Simulation summary

We ran PBE+D3(BJ) on AlBNP (P-6m2) (ε = -4.5% along [11-20], all other strain components zero) and found that its elastic strain energy is 42.47 meV atom⁻¹ and its uniaxial stress (tension positive) is -22.17 GPa.
When Al2CuPt (P2/m) (+3% equibiaxial strain in (001)) is calculated with PW91, the average DOS within approximately ±0.2 eV of the Fermi level is 0.349 states/eV per atom and the mean Fermi speed is 7.059 10⁵ m/s.
We ran MACE-MPA-0 (machine-learned potential) on MoW2Si6 (C222) and found that its bulk modulus K is 303 GPa.
We ran DFT-LDA on ordered Sc0.5Ga0.5N (R-3m) (+0.5% equibiaxial strain in (0001)) and found that its elastic strain energy is 0.844 meV atom⁻¹ and its mean in-plane stress (negative in compression) is 2.655 GPa.
When ordered Ge0.5625Si0.4375 (Pm) (-1.2% equibiaxial strain in (100)) is calculated with DFT (PBEsol), the a-axis lattice constant is 6.846 Å, the b is 3.890 Å, the lattice constant c is 12.75 Å, the volumetric mass density is 4.160 g cm⁻³, the ⟨dNN⟩ is 2.375 Å and the min. Si–1NN distance is 2.332 Å.
When a two-dimensional (2D) nanosheet of PtZrS4 (in-plane uniaxial ε = +2%, ⊥ shortest lattice translation) is calculated with DFT-LDA, the electron affinity (EA) is 5.49 eV.
We ran DFT (PBEsol) on WN (P63mc) and found that its bulk modulus K is 321 GPa. When WN (P-6m2) is measured, the bulk modulus is 383 GPa.
When Al3Sc2YN6 (Cm) is calculated with DFT-LDA (remark: doubtful: it includes the strain energy of another functional's geometry), the formation energy is -1.82 eV per atom.
We ran DFT (PBEsol) on AgYLiP2 (Pmmm) and found that its formation energy is -0.75 eV per atom.
When VLiP3O10H (C2) is calculated with HSEsol, the highest spin moment of any atom is 1.530 μ_B.
We ran r2SCAN meta-GGA on HfZr3N4 (P-3m1) (P-3m1 order with 12% unlike pairs) and found that its formation energy is -1.95 eV per atom.
We ran PBEsol+SOC on BiIn (P4/nmm) (ε = +2.4% along [001], all other strain components zero) and found that its average DOS within approximately ±0.2 eV of the Fermi level is 0.188 states/eV per atom.
When ordered Sc0.75Al0.25N (C2/m) is calculated with r2SCAN meta-GGA, the harmonic mean of the directional hole effective masses is 0.411 m_0.
When CdCuAl4O8 (F-43m) is calculated with DFT (PBE), the mean atomic volume is 10.3 Å³/atom.
When calcite-type ScBO3 is calculated with revTPSS, the mean atomic volume is 10.2 Å³/atom. When it is measured, the volume is 9.93 Å³/atom (diffraction).
When ordered Zr0.5Ti0.5O2 (Cmmm) is calculated with MS2, the calculated band gap is 2.51 eV. Experimentally, Zr0.5Ti0.5O2 (alloy, Pbcn) has a band gap of 3.65 eV (diffuse reflectance at room temperature).
When a two-dimensional (2D) nanosheet of NbSe2 (biaxial in-plane strain ε = +1.5%) is calculated with r2SCAN meta-GGA, the softest optical mode frequency at q = 0 (negative if unstable) is 125.3 cm-1.
When SnTiS2Se2 (P2/m) is calculated with DFT-LDA, the average DOS within approximately ±0.2 eV of the Fermi level is 0.278 states/eV per atom.
When PbAuNd (P-3m1) is calculated with SevenNet-0 (machine-learned potential), the E − E(P63mc) is 150.1 meV atom⁻¹.
We ran DFT (PBE) on K2W3O9 (P-3m1) (-1.5% uniaxial strain along [11-20]) and found that its calculated band gap is 0.00 eV.
When ZnPbMgS3 (Imm2) (under 4 GPa) is calculated with PBE0@PBE, the calculated Eg (direct) is 2.830 eV.
When ordered Sn0.2Ge0.1Si0.7 (Imm2) is calculated with DFT-LDA, the mean atomic volume is 22.1 Å³/atom.
We ran DFT-LDA on NiCo2Si6 (I4/mmm) and found that its calculated band gap is 0.00 eV.
We ran rSCAN on NbScBa2O6 (P4/mmm) and found that its formation energy is -3.35 eV per atom.
When CsCl-type AlRh is calculated with DFT-LDA, the bulk modulus K is 227 GPa.
When hexagonal-diamond Ge is calculated with DFT (PBE) (remark: without LO-TO splitting), the highest optical phonon frequency at Γ is 278 cm-1. In experiments on it, the highest zone-centre phonon is 299 cm⁻¹ (4-layer polytype, powder, Raman).
When RuTiO4 (P-421m) (+1% [001] uniaxial strain) is calculated with SevenNet-0 (machine-learned potential) (remark: without LO-TO splitting), the highest optical phonon frequency at Γ is 706 cm-1.
We ran PBE0@PBE on ordered Ge0.25Si0.75O2 (P3) (+1.2% equibiaxial strain in (0001)) and found that its calculated Eg (direct) is 7.420 eV.
We ran DFT (PBEsol) on zinc blende CuO (remark: doubtful; without LO-TO splitting) and found that its highest optical phonon frequency at Γ is 330 cm-1. In the lab, CuO (monoclinic (tenorite), C2/c) shows a highest zone-centre phonon of 625 cm⁻¹ (powder, 300 K, Raman spectroscopy).
We ran PET-MAD-S 1.6+D3(BJ) (machine-learned potential) on Hf3Si3N8 (R3) and found that its bulk modulus K is 159 GPa.
We ran LAK on PtNi4Ge3 (Pm) (remark: doubtful: it includes the strain energy of another functional's geometry) and found that its formation energy is -0.06 eV per atom.
When ordered Ge1.5Si1.5N4 (P-6) ((0001) in-plane biaxial strain of +2%, no out-of-plane cell relaxation) is calculated with PET-OMAD-S (machine-learned potential), the elastic strain energy is 13.66 meV atom⁻¹ and the mean in-plane stress (negative in compression) is 9.281 GPa.